monoclinic MoZr4 (space group #12) by DFT (PBEsol) => lowest Γ-point phonon frequency excluding acoustic modes (imaginary reported as negative) 85.52 cm⁻¹, electron-phonon coupling constant λ 1.123, mean free path of electrons at 300 K 1.839 nm
hexagonal GeIrTi (space group #187) by DFT (LDA) (remark: doubtful: it includes the strain energy of another functional's geometry) => enthalpy of formation -0.75 eV per atom
PbRuTeO6 (space group P312), at 2.5 GPa by MACE-MPA-0 (machine-learned potential) (remark: without LO-TO splitting) => highest optical phonon frequency at Γ 582 cm⁻¹
cubic CuGeZn (space group #216) by DFT (PBEsol) => lowest Γ-point phonon frequency excluding acoustic modes (imaginary reported as negative) 149.6 cm⁻¹, electron-phonon coupling constant λ 0.465, mean free path of electrons at 300 K 11.71 nm
hexagonal Ga2P2Sr (space group #194) by PET-OMAD-S (machine-learned potential) => C44 44.80 GPa, Poisson's ratio (Hill) 0.197, polycrystalline longitudinal sound velocity 5.215 km/s, polycrystalline shear wave velocity 3.204 km/s, θ_D from the mean sound velocity 376.6 K
rhombohedral Bi2HfO6Sr (space group #146), pressure: 3 GPa by HSE12 => theoretical minimum direct band gap 4.657 eV
AuLiCuPSe4 (space group I-4), +0.5% uniaxial strain along [001] by DFT (PBEsol) (remark: without LO-TO splitting) => highest optical phonon frequency at Γ 378 cm⁻¹
monoclinic InPt2Si2 (space group #12) by DFT (r2SCAN) => enthalpy of formation -0.52 eV per atom
LT-zirconium molybdate, ε_biax = -1.6% in the (001) plane by DFT (r2SCAN) => ΔE vs. the undeformed cell 3.405 meV/atom, average in-plane stress (σ_xx + σ_yy)/2 (tensile > 0) -1.907 GPa
monoclinic B2BaCaO5 (space group #5) by SCAN+rVV10 => enthalpy of formation -3.06 eV per atom
A15 AuTa3, ε_biax = -0.5% in the (001) plane by r2SCAN+SOC => density of states N(E) averaged over approximately E_F ± 0.2 eV 1.287 states/eV per atom, ΔE vs. the undeformed cell 1.320 meV/atom, average in-plane stress (σ_xx + σ_yy)/2 (tensile > 0) -2.413 GPa
rhombohedral Ba2CoGa (space group #160), ε_[11-20] = -0.5%, uniaxial by DFT (PBEsol) (remark: doubtful) => mean Fermi velocity ⟨v_F⟩ 2.079 10⁵ m/s
tetragonal Ag2BaSn2 (space group #139), ε_biax = +0.75% in the (100) plane by DFT (PBEsol) => density of states N(E) averaged over approximately E_F ± 0.2 eV 0.367 states/eV per atom, ΔE vs. the undeformed cell 1.072 meV/atom, average in-plane stress (σ_xx + σ_yy)/2 (tensile > 0) 0.869 GPa
ε-Bi2O3 (space group Pccn) by DFT (LDA) => volume per atom 17.0 A^3/atom; vs experiment: volume = 17.62 Å³/atom (293 K, diffraction)
hexagonal lanthana (space group #164), under +1.8% shear between [1-100] and [0001] by DFT (r2SCAN) => theoretical minimum direct band gap 4.344 eV; vs experiment: La2O3 (C-form, Ia-3): optical gap = 5.6 eV (film, onset of strong absorption, UV absorption edge)
monoclinic As4Ba3Be2Sr (space group #8) by hybrid DFT (HSE06) => volume per atom 29.5 A^3/atom